Q: What does BEEF-vdW give for orthorhombic Cu₃Ge (+2% (001) biaxial strain)?
A: The density of electronic states g(E) within roughly 0.2 eV on either side of the Fermi level is 0.260 states/eV per atom.

Q: What does PET-OMat-S (machine-learned potential) give for YB₆ (Pm3̄m, No. 221) (-1% (110) biaxial strain)?
A: The E_strained − E_unstrained is 1.662 meV atom⁻¹ and the average in-plane stress (tensile positive) is -2.756 GPa.

Task: estimate the PBEsol result for Ti2VTe4 (P-1).
Answer: E_form -0.6 eV atom⁻¹

Task: estimate the HSE06 result for SnAu₄K₄Si (C2, No. 5).
Answer: density of electronic states g(E) within roughly 0.2 eV on either side of the Fermi level 0.183 states/eV per atom

Q: What does BEEF-vdW give for NbSi₃C₄ (Amm2, No. 38) (pressurized to 6 GPa)?
A: The density of electronic states g(E) within roughly 0.2 eV on either side of the Fermi level is 0.281 states/eV per atom.

Q: What does r2SCAN give for Ti₂P (Pnma, No. 62)?
A: The E_form is -1.2 eV atom⁻¹.

Task: estimate the SCAN result for cubic PbCsCl₃ (Pm3̄m, No. 221).
Answer: atomic volume 36 Å³/atom
Measurements on it find a volume of 35.22 Å³/atom (diffraction).

Task: estimate the r²SCAN+rVV10 result for Ga₂Co₂Se₅ (P3̄m1, No. 164) (pressurized to 4.5 GPa).
Answer: electron spin polarization in an energy window around E_F 99.64 % and max. atomic spin moment m_s 1.134 μB

Q: What does PBEsol give for NiPd₃Ge₄ (Pm, No. 6)?
A: The density of electronic states g(E) within roughly 0.2 eV on either side of the Fermi level is 0.313 states/eV per atom.

Q: What does SevenNet-0 (machine-learned potential) give for Fe₈Ir (I4/mmm, No. 139)?
A: The atomic volume is 12 Å³/atom.

Q: What does PBEsol give for wurtz-stannite Cu₂MgSiS₄ (ε_biax = +1% in the (001) plane, all other strains zero)?
A: The CBM effective mass is 0.23 m_e.

Q: What does PBEsol give for YSO (Cm, No. 8) (Cm-ordered, unlike-pair fraction 82%)?
A: The lattice parameter a is 8.641 angstrom, the unit cell dimension b is 3.983 angstrom, the c lattice constant is 6.226 angstrom, the crystal density is 4.246 g/cm3 and the average nearest-neighbour interatomic distance is 2.106 angstrom.